First-principles data

Q: What does r2SCAN give for GaAl$_{2}$Ag$_{3}$Sc$_{3}$Li$_{3}$ (Imm2, orthorhombic) (+1% biaxial strain in the (001) plane, other dimensions held)?
A: The energy relative to the unstrained structure is 1.844 meV atom⁻¹ and the mean biaxial stress (tension positive) is 1.713 GPa.

Task: estimate the SevenNet-l3i5 (machine-learned potential) result for SnB$_{2}$TiSe$_{6}$ (R-3, rhombohedral).
Answer: ΔH$_{f}$ -0.35 eV per atom

Task: estimate the MACE-MPA-0 (machine-learned potential) result for Sn2HgZn3Te6 (P3m1).
Answer: ΔH$_{f}$ -0.30 eV per atom

Q: What does HISS give for CsCl-type ruthenium monosilicide (Pm-3m, cubic) (+1.12% shear strain between [110] and [001])?
A: The D(E) averaged from about 0.2 eV below to about 0.2 eV above E$_{F}$ is 0.120 states/eV per atom, the energy relative to the unstrained structure is 0.448 meV atom⁻¹ and the tangential stress is 1.069 GPa.

Task: estimate the HSE06 result for SnPdBaSi$_{2}$ (I4mm, tetragonal) (+4.5% shear strain between [001] and [110]).
Answer: calculated band gap E$_{g}$ 0.00 eV

Task: estimate the r2SCAN result for Cu$_{4}$FeS$_{4}$ (I-42m, tetragonal) (at 1.5 GPa).
Answer: minimum optical phonon frequency ω$_{min}$ at the Γ point (imaginary modes negative) 82.43 cm^-1

Task: estimate the r2SCAN+D3(BJ) result for GaSeCl (P2$_{1}$/m, monoclinic) (remark: without LO-TO splitting).
Answer: maximum zone-center phonon frequency (no LO-TO splitting) 425 cm^-1

Q: What does r2SCAN give for HfSiS$_{4}$ (I4$_{1}$/amd, tetragonal)?
A: The calculated band gap E$_{g}$ is 2.04 eV.

Q: What does AK13 give for Li$_{2}$KSb (Fm-3m, cubic)?
A: The calculated minimum direct band gap is 2.789 eV.

Q: What does PET-MAD-S 1.6+D3(BJ) (machine-learned potential) give for MgI2 (R-3m)?
A: The ΔH$_{f}$ is -1.48 eV per atom.
Experiment gives MgI2 (P-3m1) a formation enthalpy of -364.1 kJ/mol (quoted from a thermochemical compilation).

Task: estimate the HSE06 result for Mg$_{2}$Ge$_{2}$PN$_{3}$ (C2, monoclinic) (remark: doubtful: it includes the strain energy of another functional's geometry).
Answer: ΔH$_{mix}$ relative to MgGeP$_{2}$ (I-42d) and MgGeN$_{2}$ (I-42d) 143.5 meV atom⁻¹

Task: estimate the HISS result for AgRuNb$_{2}$ (P4/mmm, tetragonal) (on the lattice of Nb2RuNi).
Answer: D(E) averaged from about 0.2 eV below to about 0.2 eV above E$_{F}$ 0.588 states/eV per atom and average v$_{F}$ 6.110 10⁵ m/s

Q: What does PBEsol give for NaScCdH6 (P-6)?
A: The harmonic mean of the directional hole effective masses is 1.675 m₀, the modulus of rigidity (Hill average) is 24.94 GPa, the Young's modulus (Voigt–Reuss–Hill average) is 63.09 GPa, the Poisson's ratio (Hill) is 0.265 and the polycrystalline longitudinal sound velocity is 4.683 km/s.

Q: What does r2SCAN+D3(BJ) give for ScTeBr (C2/m, monoclinic) (remark: without LO-TO splitting)?
A: The maximum zone-center phonon frequency (no LO-TO splitting) is 289 cm^-1.

Q: What does PBEsol give for BaO$_{2}$ (barium peroxide) (Cmcm, orthorhombic) (-1.2% uniaxial strain along [010])?
A: The energy relative to the unstrained structure is 0.040 meV atom⁻¹ and the σ (uniaxial, tension positive) is -0.050 GPa.

Q: What does PBEsol give for PdSrF$_{6}$ (R-3m, rhombohedral) (remark: without LO-TO splitting)?
A: The maximum zone-center phonon frequency (no LO-TO splitting) is 578 cm^-1.

Task: estimate the PBEsol+D3 result for Zn2SeCl2 (P-3m1).
Answer: c$_{33}$ 43.47 GPa, c$_{44}$ 12.06 GPa and Poisson's ratio (Hill) 0.271

Q: What does HSE06 give for CuPt$_{2}$Ir (Pmmm, orthorhombic)?
A: The minimum optical phonon frequency ω$_{min}$ at the Γ point (imaginary modes negative) is 101.8 cm^-1.

Q: What does PBEsol give for AuCaBa$_{3}$ (Pm-3m, cubic)?
A: The calculated band gap E$_{g}$ is 0.00 eV.

Q: What does rev-vdW-DF2 give for Al$_{3}$Pt$_{4}$La (R-3m, rhombohedral) (remark: doubtful: it includes the strain energy of another functional's geometry)?
A: The ΔH$_{f}$ is -1.09 eV per atom.

Q: What does LDA give for ZnHg$_{3}$STe$_{3}$ (R3m, rhombohedral)?
A: The c$_{44}$ is 11.72 GPa, the Poisson's ratio (Hill) is 0.363, the polycrystalline longitudinal sound velocity is 3.079 km/s, the polycrystalline shear wave velocity is 1.427 km/s and the Debye temperature (elastic) is 154.6 K.

Q: What does r2SCAN give for AlGa$_{2}$InSb$_{4}$ (Cm, monoclinic) (remark: without LO-TO splitting)?
A: The maximum zone-center phonon frequency (no LO-TO splitting) is 312 cm^-1.

Task: estimate the LDA result for WMoNb$_{3}$ (Cmcm, orthorhombic) (remark: doubtful: it includes the strain energy of another functional's geometry).
Answer: ΔH$_{mix}$ relative to Nb$_{3}$Mo$_{2}$ (I4/mmm) and Nb$_{3}$W$_{2}$ (I4/mmm) 0.865 meV atom⁻¹

Task: estimate the HSE06 result for Pd$_{2}$Nb (Immm, orthorhombic) (-1% biaxial strain in the (100) plane).
Answer: D(E) averaged from about 0.2 eV below to about 0.2 eV above E$_{F}$ 0.469 states/eV per atom, average v$_{F}$ 6.690 10⁵ m/s, energy relative to the unstrained structure 2.874 meV atom⁻¹ and mean biaxial stress (tension positive) -3.222 GPa